(112̄0)-oriented rhombohedral LuKS₂ surface (space group R3̄m, #166), 6.0 Å film; DFT-r2SCAN; ionization potential 4.5 eV
L12 ZnPt3 (space group Pm-3m), (111) surface, 4.5 Å film; PET-OMat-S (machine-learned potential); specific surface energy 1.4 J m⁻²
monoclinic ZnCd₂Mg₃O₆ (space group C2/m, #12); revPBE; heat of formation -1.8 eV/atom
Ba5Sn3 (space group Fmmm), In substituting for Sn (8-fold site), 1 in 12; DFT-PBEsol; D(E) averaged from about 0.4 eV below to about 0.4 eV above EF 0.717 states/eV per atom
(1 1 0)-oriented cubic AlAg₂Sc surface (space group Fm3̄m, #225), 9.2 Å film; DFT-PBE (remark: doubtful: it includes the strain energy of another functional's geometry); specific surface energy 1.1 J m⁻²
monoclinic Al₃Cu₂Ni₂ (space group C2/m, #12); EAM (force field); K0 82 GPa
GaAl4P5 (space group I-4m2), (100) surface, 5.8 Å film; DFT-HSE06; calculated bandgap 1.1 eV
rhombohedral TiZrC₂ (space group R3̄m, #166), substitutional tungsten impurity at the titanium site, 14.3% W; DFT-PBEsol; D(E) averaged from about 0.4 eV below to about 0.4 eV above EF 0.213 states/eV per atom
(112̄0)-oriented rhombohedral PbSiGe₂ surface (space group R3m, #160), 6.3 Å film; DFT-PBEsol; D(E) averaged from about 0.2 eV below to about 0.2 eV above EF 0.547 states/eV per atom
cubic VSc₃KP₄ (space group P4̄3m, #215), neutral vanadium monovacancy, 36-atom cell, from the pure elements; revPBE (remark: doubtful: it includes the strain energy of another functional's geometry); energy of formation 0.8 eV
epsilon-GaTe (space group P6̄m2, #187), two-dimensional (2D) nanosheet, 2 layers; HSE06@PBE; calculated Eg (direct) 1.891 eV; vs lab value: GaTe (P63/mmc): smallest direct gap = 1.45 eV (film, optical transmission)
Bi3SbTe6 (space group Cm), sheet, 1 layer; PET-OMAD-S+D3(BJ) (machine-learned potential); heat of formation -0.1 eV/atom
monoclinic AlGaP₂ (space group Cm, #8), neutral phosphorus monovacancy (site 3 of 6), 36-atom cell; DFT (LDA) (remark: doubtful); M_tot per cell 0.385 μB; largest on-site spin moment 0.082 μB
orthorhombic AuCoSi₂ (space group Pmn2₁, #31); BLYP; D(E) averaged from about 0.2 eV below to about 0.2 eV above EF 0.344 states/eV per atom
monoclinic Ag₂Au (space group Cm, #8); DFT-PBEsol; D(E) averaged from about 0.4 eV below to about 0.4 eV above EF 0.260 states/eV per atom
tetragonal Sc₂PBr₃ (space group P4/mmm, #123); DFT-r2SCAN; D(E) averaged from about 0.4 eV below to about 0.4 eV above EF 0.292 states/eV per atom
(112̄0)-oriented rhombohedral Ga₂CaAs₂ surface (space group R3̄m, #166), 6.1 Å film; DFT-PBE (remark: doubtful); workfunction 3.9 eV
(0 0 1)-oriented orthorhombic NiTiSi surface (space group Pnma, #62), 14.1 Å film; DFT-PBE; workfunction 3.9 eV
orthorhombic VHf₃N₄ (space group Cmmm, #65); DFT-PBEsol; cell volume per atom 11 A^3/atom
SnHf₂S₃O₃, two-dimensional (2D) nanosheet; HSE06@PBE (remark: doubtful); E_vac − E_CBM 4.2 eV
YCl, two-dimensional (2D) nanosheet; DFT-r2SCAN; D(E) averaged from about 0.4 eV below to about 0.4 eV above EF 1.111 states/eV per atom
rhombohedral Ge₃Si₅ (space group R3m, #160), substitutional antimony impurity at the germanium site (site 3 of 3), 1 in 12; PET-MAD-S 1.6 (machine-learned potential); energy of substitution 0.8 eV
trigonal AlIn₂Sb₃ (space group P3m1, #156); DFT-PBEsol; cell volume per atom 33 A^3/atom
(1 0 0)-oriented tetragonal GeSi₅ surface (space group I4̄m2, #119), 3.9 Å film, hydrogen-capped; PET-OMat-S (machine-learned potential); γ (relative to bulk and molecular H₂) 0.100 J m⁻²